Calculated properties

CuSO<sub>4</sub> (copper sulfate) (#15) by mBEEF → volume 13 Å³/atom; vs measured: CuSO4 (Pnma): volume 11.36 Å³/atom (diffraction)
Zr<sub>3</sub>PdSi<sub>3</sub> (#12) by DFT-PBEsol → volume 17 Å³/atom
Zr<sub>8</sub>C<sub>4</sub>S (#115) by DFT-PBEsol → volume 17 Å³/atom
C<sub>6</sub>N<sub>4</sub> (tetracyanoethylene) (#14), at p = 8 GPa by r²SCAN+D3(BJ) → volume 11 Å³/atom
SO<sub>2</sub> (sulfur dioxide) (#46) by DFT-HSE06 → volume 25 Å³/atom; vs measured: SO2 (Aea2): volume 18.45 Å³/atom (143 K, diffraction)
CoNiW<sub>2</sub>P<sub>4</sub> (#164) by SevenNet-0 (machine-learned potential) → volume 13 Å³/atom
Sc<sub>2</sub>ZrNiCu<sub>2</sub>Al<sub>3</sub> (#38) by DFT-r2SCAN → volume 16 Å³/atom
In<sub>2</sub>STe<sub>2</sub> (#10) by rev-vdW-DF2 → volume 28 Å³/atom
pyrite-type iridium diselenide by DFT-HSE06 → volume 18 Å³/atom; vs measured: IrSe2 (Pnma): volume 19.35 Å³/atom (diffraction)
SnSi<sub>7</sub>C<sub>2</sub>Ge<sub>6</sub> (#160), under biaxial strain of +0.8% in the (0001) plane by BEEF-vdW → volume 20 Å³/atom
LiTlO (P63mc) by rVV10 → volume 17 Å³/atom
AgCu2Cl4 (P-42m) by DFT-PBEsol → volume 23 Å³/atom
Pb4SnSe2Te3 (R3m), at 2 GPa by DFT-PBEsol → volume 30 Å³/atom
Sr<sub>2</sub>Au<sub>2</sub>PAs (#187), -1.2% uniaxial deformation along [11-20] by DFT-PBEsol → volume 23 Å³/atom
Ta6FeSb2 (P-62m) by DFT-HSE06 → volume 18 Å³/atom
RuNi3Pt2 (P3m1) by PET-OMat-S (machine-learned potential) → volume 13 Å³/atom
C4H5BrClN3 (P-1), +4.5% biaxial strain in the (001) plane by HSE06+D3 → volume 13 Å³/atom; vs measured: unstrained C4H5BrClN3 (P-1): volume 11.97 Å³/atom (158 K, diffraction)
Li2TlNbO4 (I-42m) by SevenNet-l3i5 (machine-learned potential) → volume 15 Å³/atom
C22H25Br2NO2S2Sn (P-1) by HSE06+D3(BJ) → volume 11 Å³/atom
Ga2F3 (C2/m) by DFT-r2SCAN → volume 14 Å³/atom
NaOsOBr<sub>4</sub> (#12) by rev-vdW-DF2 → volume 24 Å³/atom
CoCN2 (P63/mmc) by PET-MAD-S 1.6 (machine-learned potential) → volume 9 Å³/atom
YCr<sub>2</sub>AlO<sub>6</sub> (#146), R3-type order, 100% pairs of dissimilar atoms by r²SCAN+rVV10 → volume 10 Å³/atom
Ca<sub>2</sub>Ag<sub>7</sub>AuP<sub>4</sub> (#6), under biaxial strain of -1.2% in the (001) plane by DFT-PBEsol → volume 18 Å³/atom